| compound | symmetry | case | theory | remark | result | observed |
|---|---|---|---|---|---|---|
| Sr4Ta2O9 | C2/c | - | r2SCAN | - | density 6.58 g/cm³; energy above the convex hull of competing phases 7 meV atom⁻¹; cohesive energy per atom 6.51 eV per atom | - |
| K2Co(CO3)2 | P21 | - | r2SCAN+rVV10 | - | density 3.19 g/cm³; energy above the convex hull of competing phases 32 meV atom⁻¹; cohesive energy per atom 5.26 eV per atom | - |
| Y2V2O7 | Fd-3m | - | r2SCAN | - | ΔH$_{f}$ -3.25 eV per atom | - |
| AlNaK$_{2}$As$_{2}$ | Ibam, no. 72 | - | PBE | - | average volume per atom 28.0 Å³/atom | - |
| SnPtCa | Pnma, no. 62 | - | PBE | - | calculated band gap 0.00 eV | - |
| PtRhEu$_{2}$ | Amm2, no. 38 | - | r2SCAN | - | density 10.60 g/cm³; energy above the convex hull of competing phases 94 meV atom⁻¹; cohesive energy per atom 4.56 eV per atom; DOS at E$_{F}$ 1.65 per eV per atom | - |
| Sr$_{2}$LiKF$_{6}$ | Cmc2$_{1}$, no. 36 | - | r2SCAN | - | ΔH$_{f}$ -3.69 eV per atom | - |
| GaRhMg$_{2}$ | F$\bar{4}$3m, no. 216 | - | r2SCAN | - | ΔH$_{f}$ -0.38 eV per atom | - |
| Cs$_{2}$SbBrCl$_{4}$ | I4mm, no. 107 | - | G0W0 with the Bethe-Salpeter equation (from r2SCAN) | estimated for the indirect exciton, with the direct one at 3.96 eV | calculated E$_{g}$^opt (G0W0+BSE) 3.66 eV | - |
| Mo$_{6}$PbS$_{8}$ | R$\bar{3}$, no. 148 | compare: mixture | RPBE against the same mixture | - | ΔE$_{RPBE}$ vs. competing-phase mixture 41 meV atom⁻¹ | - |
| Pd$_{2}$Na$_{3}$Sb | Amm2, no. 38 | - | r2SCAN | - | net magnetization 0.00 μ_B/atom | - |
| ordered In$_{0.5}$Al$_{0.5}$P | Pna2$_{1}$, no. 33 | - | HSE06 | - | calculated band gap 2.52 eV | In0.5Al0.5P (alloy, F-43m): smallest direct gap = 2.69 eV (film, 5 K) |
| CoCrAs | P$\bar{6}$2m, no. 189 | - | r2SCAN | - | max. atomic moment 3.13 μB; magnetization 1.25 T; absolute value of the spin polarization at E$_{F}$ 44 %; magnetic energy difference ΔE = E$_{other}$ − E$_{FM}$ (lowest-energy other order) 36 meV per magnetic atom | - |
| PtSr$_{2}$Ge | Cmcm, no. 63 | - | PBE | - | net magnetization 0.00 μ_B/atom | - |
| B2 LaTe | - | - | PBE | - | density 7.23 g/cm³; energy above the convex hull of competing phases 126 meV atom⁻¹; cohesive energy per atom 4.79 eV per atom; DOS at E$_{F}$ 0.72 per eV per atom | LaTe (cubic, Fm-3m): density = 6.68 g/cm³ (theoretical density) |
| LaNaS$_{2}$ | P6$_{3}$/mmc, no. 194 | - | DD-r2SCANH with spin-orbit coupling | - | calculated band gap 3.81 eV | - |
| Mn2Au2SnSb | P-4m2 | - | r2SCAN | - | density 9.51 g/cm³; energy above the convex hull of competing phases 1 meV atom⁻¹; cohesive energy per atom 3.43 eV per atom; DOS at E$_{F}$ 0.17 per eV per atom | - |
| CdAs2Te2 | C2221 | - | r2SCAN | the crystal is unstable | energy release (−ΔE) on reactive uptake of O$_{2}$ 4.62 eV per molecule | - |
| MgBaS$_{2}$ | I$\bar{4}$2d, no. 122 | - | HSEsol | - | ΔH$_{f}$ -1.86 eV per atom | - |
| SrPd2Zn2 | I4/mmm | - | r2SCAN+rVV10 | - | K$_{0}$ 83 GPa | - |
| BiInSe3 | R3m | - | optB86b-vdW | - | average volume per atom 27.2 Å³/atom | - |
| PtSbSe | P2$_{1}$3, no. 198 | - | PBE | - | ΔH$_{f}$ -0.42 eV per atom | - |
| Ru$_{6}$SrBAs$_{3}$ | P$\bar{6}$m2, no. 187 | - | PBE | - | density 9.30 g/cm³; energy above the convex hull of competing phases 240 meV atom⁻¹; cohesive energy per atom 5.38 eV per atom; DOS at E$_{F}$ 1.00 per eV per atom | - |
| WMnB | Pnma | - | r2SCAN | - | net magnetization 0.64 μ_B/atom | - |
| BiSrS$_{2}$F | P4/nmm, no. 129 | - | HSE06 | - | calculated band gap 1.22 eV | band gap = 1.07 eV (tetragonal layered, powder, optical absorption) |
| Rb2K2AuBi | P-6m2 | - | r2SCAN+rVV10 | - | density 4.69 g/cm³; energy above the convex hull of competing phases 57 meV atom⁻¹; cohesive energy per atom 2.02 eV per atom | - |
| Bi$_{3}$NaO$_{4}$Cl$_{2}$ | Amm2, no. 38 | - | r2SCAN | - | average volume per atom 18.5 Å³/atom | - |
| La3Te2I2 | R-3m | - | isotropic Eliashberg theory in PBEsol | - | superconducting T$_{c}$ within the isotropic approximation to Eliashberg theory 0.7 K | - |
| GaMnBa | P4/nmm, no. 129 | - | r2SCAN | the magnetic order is undecided | net magnetization 0.00 μ_B/atom | - |
| Au$_{3}$KO$_{2}$ | P$\bar{3}$m1, no. 164 | - | rev-vdW-DF2 | - | ΔH$_{f}$ -0.27 eV per atom | - |
| W$_{2}$In$_{2}$Ba$_{3}$O$_{12}$ | P$\bar{4}$m2, no. 115 | - | r2SCAN | - | density 7.31 g/cm³; energy above the convex hull of competing phases 52 meV atom⁻¹; cohesive energy per atom 5.79 eV per atom | - |
| LiGaO2 | I-42d | - | r2SCANh | - | net magnetization 0.00 μ_B/atom | - |